Cs2I6SnSr in #14
functional: r2SCAN meta-GGA
formation energy: -1.48 eV/atom

C2Mn2Ta in #166
functional: r2SCAN meta-GGA
volume: 10.8 Å³/atom

BOs8Zr in #162
functional: r2SCAN meta-GGA
bulk modulus: 342 GPa

C8MnTi15 in #160, j: 0.89, double counting: fixed, bands: r2scan, kelvin: 600
functional: r2SCAN+DMFT at 600 K with J = 0.89 eV and a fixed double counting
magnetic ions' share of the states at the poorer edge of the gap by DMFT, taken as 0 if there is no gap or a wide band sets it: 0.00 %

Cu2In2MgS5 in #8
functional: derived from DFT (r2SCAN)
band gap of the r2SCAN run from which G0W0 starts: 0.43 eV

Ga2O3Sn in #12
functional: r2SCAN+rVV10
volume: 13.4 Å³/atom

Ga5O4Ru in #12
functional: r2SCAN meta-GGA
density: 7.04 g/cm³
energy above competing phases: 75 meV/atom
cohesive energy: 4.64 eV/atom
states at Fermi level: 0.07 per eV per atom

ordered Hf0.5Zr1.5C in #164
functional: r2SCAN meta-GGA
growth of the moments for 1% more volume: -1.99 %

Ag2O5Zn2 in #115
functional: r2SCAN meta-GGA
magnetic moment: 0.00 μB/atom

Se3Th2 (100) surface in #62
functional: r2SCAN meta-GGA
surface energy: 0.64 J/m2

Ba4Ir2O12Ti in #166
functional: r2SCAN meta-GGA
density: 7.52 g/cm³
energy above competing phases: 8 meV/atom
cohesive energy: 5.52 eV/atom

NbS4V in #59
functional: HSE06 hybrid DFT
calculated band gap: 0.51 eV

Ce2CoSe4 in Pc
functional: r2SCAN meta-GGA
density: 5.89 g/cm³
energy above competing phases: 42 meV/atom
cohesive energy: 4.89 eV/atom

LiBiO3 in Pccn
functional: G0W0 from r2SCAN (with r2SCAN's spin-orbit coupling added)
calculated least direct gap by G0W0 with spin-orbit coupling: 1.84 eV
calculated excess of the least direct gap over the band gap by G0W0 with spin-orbit coupling: 0.03 eV

Ge2Se7W in #7
functional: r2SCAN meta-GGA
magnetic moment: 0.00 μB/atom

C2Ca2O6 in #12
functional: r2SCAN meta-GGA
density: 2.74 g/cm³
energy above competing phases: 510 meV/atom
cohesive energy: 5.57 eV/atom
experiment: CaCO3 (R-3c): cohesive energy 2850 kJ/mol (standard enthalpy of atomisation); CaCO3 (hexagonal): density 2.71 g/cm³ (single crystal)

GeSe6Y2Zr in #12
functional: r2SCAN+rVV10
volume: 27.0 Å³/atom

CoFe2MnPt4 in #123
functional: GGA-PBEsol
anisotropy field in PBEsol: -5.40 T
magnetic hardness κ in PBEsol: 0.00
bound on the energy product in PBEsol: 0 kJ/m³
magnetisation μ0M in PBEsol: 0.55 T

C2Ca in #3
functional: r2SCAN meta-GGA
bulk modulus: 47 GPa
experiment: C2Ca (C2Ca-I, tetragonal, I4/mmm): bulk modulus 62 GPa (powder, in situ high-pressure XRD)

Cr3Tb3Te4 in #6
functional: r2SCAN meta-GGA
density: 6.54 g/cm³
energy above competing phases: 573 meV/atom
states at Fermi level: 0.60 per eV per atom

Ag3CuSTe in #4
functional: HSE06+D3
bulk modulus in HSE06: 64 GPa
shear modulus in HSE06: 18 GPa
Young's modulus in HSE06: 50 GPa
mean sound speed: 1.7 km/s
shear modulus of the softest plane and direction: 13.0 GPa

MnO in #29
functional: r2SCAN+U
density: 4.31 g/cm³
energy above competing phases: 28 meV/atom
experiment: MnO (manganosite, cubic, Fm-3m): density 5.37 g/cm³

BaS5V2 in #59
functional: r2SCAN+rVV10
largest atomic moment: 0.92 μB
magnetisation: 0.00 T
lead of parallel spins over the best other order: -31 meV per magnetic atom

In2SnO2 in Pbcm
functional: r2SCAN+rVV10
density: 5.87 g/cm³
energy above competing phases: 31 meV/atom
cohesive energy: 4.13 eV/atom